{"formula": "SiSe2", "sg": "P63/mmc", "xc": "BEEF-vdW", "remark": "doubtful: it relaxed to a cell whose proportions differ from the given one's by over 8%", "near-Fermi-level density of states (DOS, window half-width ≈ 0.2 eV) [states/eV per atom]": 0.357, "structural energy difference relative to the C2221 form [meV/atom]": 398.4}
{"formula": "Nb8Mn intermetallic", "sg": "I4/mmm, tetragonal", "xc": "MACE-MPA-0 (machine-learned potential)", "lowest Γ-point phonon frequency excluding acoustic modes (imaginary reported as negative) [1/cm]": 114.8}
{"formula": "CdNi2 intermetallic", "sg": "Pnma, orthorhombic", "xc": "BEEF-vdW", "cell volume per atom [Å³/atom]": 14.1}
{"formula": "orthorhombic SnTi3", "case": "external pressure of 8 GPa", "xc": "r²SCAN", "near-Fermi-level density of states (DOS, window half-width ≈ 0.2 eV) [states/eV per atom]": 0.806}
{"formula": "Ti3SiC", "sg": "Pm-3m", "xc": "LDA", "formation energy from the elements [eV atom⁻¹]": -0.66}
{"formula": "ordered In0.5Al0.5P0.5Sb0.5", "sg": "P222_1, orthorhombic", "xc": "r²SCAN", "cell volume per atom [Å³/atom]": 27.3}
{"formula": "NbRu2Al intermetallic", "sg": "P4/mmm, tetragonal", "case": "(100) in-plane biaxial strain of -1%", "xc": "PBEsol", "cell volume per atom [Å³/atom]": 14.2, "lab value": "unstrained NbRu2Al (Fm-3m): volume = 14.43 Å³/atom (diffraction)"}
{"formula": "cesium rhodium bromide Cs2RhBr5", "sg": "P4/mmm, tetragonal", "xc": "SCAN+rVV10", "calculated energy gap [eV]": 0.00}